First-principles data

- rock salt silver monobromide, under 8 GPa: DFT-PBE computed band-gap energy 0.65 eV [expt.: AgBr (Fm-3m) at ambient pressure: band gap 2.5 eV (powder, UV-vis diffuse reflectance)]
- wurtzite ZnO (P63mc), at 2 GPa: HSE06@PBE computed band-gap energy 2.61 eV [expt.: ZnO (wurtzite, P63mc) at ambient pressure: band gap 3.2 eV]
- aluminium, +1.6% biaxial strain parallel to (111), zero out-of-plane strain: DFT-r2SCAN room-temperature resistivity 2.4 uOhm cm [expt.: unstrained Al (Fm-3m): resistivity 2.6 μΩ cm (293 K)]
- Cd2PbS3 (I-4m2): PBEsol+D3 formation enthalpy -0.62 eV/atom
- magnesium monoxide, +2.25% shear deformation between [001] and [110]: GW (G0W0@PBE) computed minimum direct band gap 7.063 eV [expt.: unstrained MgO (Fm-3m): band gap 7.8 eV (direct)]
- TiGa2 (I4/mmm, #139): DFT-PBEsol basal-plane ρλ 10.25 10⁻¹⁶ Ω m², c-axis resistivity scaling figure of merit (ρ_0λ) 15.04 10⁻¹⁶ Ω m²
- TaScS2 (P-6m2, #187): PET-OMat-S (machine-learned potential) formation enthalpy -0.94 eV/atom
- TaTiC2 (R3m, #160): DFT-r2SCAN phonon contribution to the basal-plane electrical resistivity at 300 K 22.54 uOhm cm, ρ_ph(300 K) along c 18.45 uOhm cm, λ_e-ph 0.419, average distance an electron travels between collisions at 300 K 7.463 nm
- delafossite silver indium oxide, under biaxial strain of +3% in the (0001) plane: DFT-PBEsol elastic stiffness coefficient c33 281.4 GPa, elastic stiffness coefficient c44 13.09 GPa, energy relative to the unstrained structure 13.97 meV/atom, mean in-plane stress σ_∥ (positive = tensile) 5.236 GPa, polycrystalline Poisson's ratio ν (Hill average) 0.369, longitudinal sound speed in the polycrystalline material 4.609 km s⁻¹
- AlB2-type zirconium boride, under 7.5 GPa: DFT-PBEsol (V − V_0)/V_0 -2.798 %
- α-disodium molybdate: AM05 computed minimum direct band gap 4.293 eV [expt.: optical gap 4.57 eV (absorption edge from [F(R)hv]^2 plot, UV-Vis diffuse reflectance)]
- RhAgCu2 (P4/mmm, #123), cell parameters taken from NiAgCu2: DFT-PBEsol average nearest-neighbor distance ⟨d_NN⟩ 2.584 angstrom, average distance from the Rh site to its 12 nearest neighbors 2.598 angstrom